I3KO13V2 (#46) was studied in r²SCAN+D3, where its calculated band gap equals 1.8 eV.
Within G0W0 from r²SCAN, Cs2Hg3I8 (Cm) (on the r2SCAN+rVV10 structure) is found to have a calculated band gap of 3.3 eV.
Within revPBE+D3, Ru2Si3 (Pbcn) is found to have a calculated band gap of 0.6 eV. As measured, it has a band gap of 1.04 eV (orthorhombic, single crystal).
Within DD-r²SCANH with spin-orbit coupling, tetragonal perovskite lead titanium oxide (on the r2SCAN structure) is found to have a calculated band gap of 3.4 eV.
lanthanum orthovanadate (LaVO4) (#14) was studied in r2SCAN, where its calculated band gap equals 3.9 eV. When it is measured, the band gap is 3.5 eV (monoclinic monazite, powder).
chalcopyrite copper aluminum telluride (on the r2SCAN+rVV10 structure) was studied in HLE17, where its calculated band gap equals 1.8 eV. Measurements on it find a band gap of 2.06 eV.
Within BLYP, filled skutterudite CeFe4P12 is found to have a calculated band gap of 0.4 eV. Experiment gives it a band gap of 0.13 eV (filled skutterudite, single crystal, fit to activated behaviour).
Within vdW-DF2, fluorite calcium difluoride is found to have a calculated band gap of 6.9 eV. As measured, CaF2 (Fm-3m) has a band gap of 12.0 eV (298 K).
Within r²SCAN0, In2O16Rb2Te6 (#2) (on the r2SCAN structure) is found to have a calculated band gap of 5.3 eV.
defect stannite HgIn2Te4 (on the r2SCAN+rVV10 structure) was studied in TASK, where its calculated band gap equals 1.4 eV. In the lab, it shows a band gap of 0.9 eV (defect stannite, single crystal, 300 K, direct, E perpendicular to c, electroreflectance).
chalcopyrite silver aluminum diselenide (on the r2SCAN structure) was studied in an optimally tuned hybrid with spin-orbit coupling, where its calculated band gap equals 2.9 eV. Experimentally, AgAlSe2 (I-42d) has a band gap of 2.55 eV.
disodium molybdate (Na2MoO4) (#227) was studied in HSE06, where its calculated band gap equals 6.1 eV. Experimentally, it has an optical gap of 4.57 eV (absorption edge from [F(R)hv]^2 plot, UV-Vis diffuse reflectance).
CsInTe2 (C2/c) (on the r2SCAN+rVV10 structure) was studied in DD-RSH-CAM with spin-orbit coupling, where its calculated band gap equals 2.7 eV. In the lab, CsInTe2 (I4/mcm) shows a band gap of 2.16 eV.
Within r²SCAN+rVV10, orthorhombic palladium disulfide (#61) is found to have a calculated band gap of 0.1 eV. When it is measured, the band gap is 0.8 eV (powder, upper end of quoted experimental range 0.7-0.8 eV).
Within PBE+D3, chalcopyrite ZnSnP2 (I-42d) is found to have a calculated band gap of 0.9 eV. Experimentally, it has a band gap of 1.66 eV (chalcopyrite, at Γ).
I6TeTl2 (#14) (on the r2SCAN+rVV10 structure) was studied in G0W0 from r²SCAN, where its calculated band gap equals 2.5 eV. Measurements on it find an optical gap of 1.47 eV (optical).